[HSE06] WCo8 (space group I4/mmm) (remark: doubtful): heat of formation = 0.00 eV per atom
[optB88-vdW] Zr3Te (space group Pm-3m, no. 221), cell parameters taken from Ti3Te: density of states within about 0.2 eV of the Fermi energy = 1.081 states/eV per atom
[PET-OMat-S (machine-learned potential)] Zn2Ge2P2SbAs (space group P1): aggregate shear-wave velocity VS = 2.821 km s⁻¹, θD from the mean sound velocity = 326.1 K
[PBEsol] YPt2Ag3 (space group Imm2, no. 44): density of states within about 0.2 eV of the Fermi energy = 0.286 states/eV per atom, Hill-averaged shear modulus GH = 54.57 GPa, Young's modulus (Voigt–Reuss–Hill average) = 145.3 GPa, isotropically averaged Drude plasma energy = 3.798 eV, direction-averaged ρλ = 21.24 10⁻¹⁶ Ω m², νH = 0.332
[BLYP] Ba2SnSbO6 (space group Fm-3m) (remark: doubtful: it includes the strain energy of another functional's geometry): heat of formation = -2.00 eV per atom
[EAM (force field)] MoCo5 (space group P-62m): C44 = 46.16 GPa, νH = 0.404, longitudinal wave velocity of the polycrystalline aggregate = 4.874 km s⁻¹, aggregate shear-wave velocity VS = 1.953 km s⁻¹, θD from the mean sound velocity = 288.8 K
[PBEsol] Fr4ZnAsP (space group R3m, no. 160) (remark: doubtful: the gap is so narrow that the bands may be inverted): hole eff. mass (directional harmonic avg.) = 0.837 m0
[r2SCAN] Pb2Fe2OS2F2 (space group I4/mmm, no. 139): unit-cell parameter a = 3.993 angstrom, lattice parameter c = 18.61 angstrom, volumetric mass density = 7.213 g/cc, average nearest-neighbor distance = 2.365 angstrom, shortest O nearest-neighbour distance = 1.996 angstrom, maximum first-shell O–neighbour separation r_max = 1.996 angstrom
[MACE-MPA-0+D3(BJ) (machine-learned potential)] SbGaO3 (space group Pcca, no. 54): lowest Γ-point phonon frequency excluding acoustic modes (imaginary reported as negative) = -83.72 1/cm
[r2SCAN] TiSi3O8 (space group Pmmm, no. 47): heat of formation = -2.95 eV per atom
[r2SCAN] Cs2Mg2Au2Se3S (space group Cm, no. 8): effective mass of electrons = 0.43 m0
[AM05] CsRbLi2Mg2O4 (space group Cm, no. 8) (remark: doubtful): hole eff. mass (directional harmonic avg.) = 2.669 m0
[LDA] Ta2BeNb3 (space group R-3m, no. 166): density of states within about 0.2 eV of the Fermi energy = 0.939 states/eV per atom
[r2SCAN] Zr4InO2S (space group P-6m2, no. 187): volumetric mass density = 7.071 g/cc, average nearest-neighbor distance = 2.470 angstrom, unit-cell parameter a = 3.204 angstrom, lattice parameter c = 14.36 angstrom, O-site bond length averaged over the 6 nearest neighbours = 2.345 angstrom
[LDA] α-tin monosulfide, +1% [001] uniaxial strain: calculated minimum direct energy gap = 1.176 eV; vs expt.: unstrained SnS (Pnma): smallest direct gap = 1.23 eV (20 K, photoreflectance)
[PBEsol] copper metavanadate (space group P-1, no. 2), -1% [001] uniaxial strain: lowest Γ-point phonon frequency excluding acoustic modes (imaginary reported as negative) = 101.3 1/cm
[HSE06] La2AuSi (space group Pmmm, no. 47) (remark: without LO-TO splitting): maximum zone-center phonon frequency (no LO-TO splitting) = 222 1/cm
[optPBE-vdW] Ga3AlP2Sb2 (space group P3m1, no. 156), -1% [11-20] uniaxial strain: volume = 25.5 Å^3/atom
[PBEsol] MgSnBi2 (space group I-42d, no. 122): Hill-averaged shear modulus GH = 10.64 GPa, Young's modulus (Voigt–Reuss–Hill average) = 28.86 GPa, C11 = 42.11 GPa, C12 = 29.28 GPa, C13 = 28.85 GPa, C33 = 43.40 GPa
[rVV10] W2TiMoTe8 (space group P-6m2, no. 187) (remark: without LO-TO splitting): maximum zone-center phonon frequency (no LO-TO splitting) = 267 1/cm
[PBEsol] ZrTi2NbGe2 (space group P4mm, no. 99): C33 = 306.5 GPa, C44 = 81.04 GPa, isotropically averaged Drude plasma energy = 3.595 eV, unscreened plasma energy in the basal plane = 4.002 eV, Drude plasma energy ħω_p along the c axis = 2.599 eV, direction-averaged ρλ = 13.05 10⁻¹⁶ Ω m²
[rVV10+SOC] ReSeTe (space group P3m1, no. 156), cell parameters taken from CrSeTe: density of states within about 0.2 eV of the Fermi energy = 0.924 states/eV per atom, largest local magnetic moment (spin contribution) = 0.848 μB, largest magnitude of the atomic orbital moment μL = 0.157 μB
[HSE06] W5Ag (space group Cmmm): density of states within about 0.2 eV of the Fermi energy = 0.553 states/eV per atom
[r2SCAN] LuCoIrGe2 (space group I-4m2, no. 119) (remark: without LO-TO splitting): maximum zone-center phonon frequency (no LO-TO splitting) = 303 1/cm